Calculated properties

Al2Ga3InP6 [P-4m2], -2% biaxial strain parallel to (110) by GGA-PBEsol -> elastic strain energy 7.020 meV atom⁻¹, average in-plane stress (tensile positive) -2.676 GPa
spinel In2CdO4 by PBE+D3 -> V/N 14 Å³ per atom; vs observed: volume 13.75 Å³/atom (diffraction)
fluorite-type CoSi2 by GGA-PBE -> formation enthalpy -0.5 eV atom⁻¹; vs observed: formation enthalpy -23.6 kcal/mol (CaF2 type, 298 K)
Ga2CS [P3m1], +2% biaxial strain parallel to (0001) by PET-OMAD-S (machine-learned potential) (remark: without LO-TO splitting) -> top zone-centre optical mode 617 cm⁻¹
Fe4LiNa3O8 [P1] by HSE -> computed VBM–CBM gap 4.6 eV
AlGa7N3As5 [Cm] by GGA-PBEsol -> N(E) within ~0.4 eV of EF 0.115 states/eV per atom
KNbO3 [Amm2], +1.5% shear strain between [100] and [010] by GGA-PBE -> elastic strain energy 0.791 meV atom⁻¹, shear stress 1.251 GPa
triple perovskite Ta2CoBa3O9 by GGA-PBEsol -> N(E) within ~0.4 eV of EF 0.232 states/eV per atom, spin polarization ratio near the Fermi energy -98.92 %, maximum local spin moment 2.584 Bohr magnetons
Hf2ZrBa3O9 [Cmmm] by GGA-PBE (remark: doubtful) -> harmonic mean of the directional hole effective masses 1.206 m₀
ZnSiPSb [Pmm2] by GGA-PBE -> Fermi-surface average of vF 3.059 10⁵ m/s
BaPbTi2O6 [I4mm] by GLLB-SC -> harmonic mean of the directional hole effective masses 1.012 m₀
BiLi7O6 [R3], with the lattice vectors of Li7NbO6 by GGA-PBEsol -> arithmetic mean of the Voigt and Reuss shear moduli 55.64 GPa, Hill-averaged Young's modulus 143.4 GPa, elastic stiffness constant C11 174.1 GPa, elastic stiffness constant C12 77.25 GPa, elastic stiffness constant C13 82.73 GPa